- YCu2Sn in No. 225: HSE06 hybrid DFT (remark: without LO-TO splitting) highest phonon wavenumber at q = 0 (without LO–TO splitting) 186 cm-1
- 2H-tungsten disulfide, [11-20], [0001] shear strain component = +2.25%: GFN1-xTB (tight binding) (remark: doubtful: it relaxed to a cell whose proportions differ from the given one's by over 8%; without LO-TO splitting) highest phonon wavenumber at q = 0 (without LO–TO splitting) 450 cm-1 [measured: unstrained WS2 (P63/mmc): highest zone-centre phonon 438.3 cm⁻¹ (powder, 300 K, infrared reflectance)]
- K2SrMg2S4 in No. 12: MACE-MPA-0 (machine-learned potential) (remark: without LO-TO splitting) highest phonon wavenumber at q = 0 (without LO–TO splitting) 355 cm-1
- C49 zirconium disilicide, -3% equibiaxial strain in (001): PET-OMat-S (machine-learned potential) (remark: without LO-TO splitting) highest phonon wavenumber at q = 0 (without LO–TO splitting) 425 cm-1
- iodine pentafluoride in No. 36: rVV10 (remark: without LO-TO splitting) highest phonon wavenumber at q = 0 (without LO–TO splitting) 633 cm-1
- Y2Sc2Sn2N in No. 139: PET-OMat-S (machine-learned potential) (remark: without LO-TO splitting) highest phonon wavenumber at q = 0 (without LO–TO splitting) 417 cm-1
- In2GaAl2P5 in No. 160: GFN1-xTB (tight binding) (remark: without LO-TO splitting) highest phonon wavenumber at q = 0 (without LO–TO splitting) 394 cm-1
- Nb3B4 in No. 71, -1.6% equibiaxial strain in (100): MACE-MPA-0 (machine-learned potential) (remark: without LO-TO splitting) highest phonon wavenumber at q = 0 (without LO–TO splitting) 785 cm-1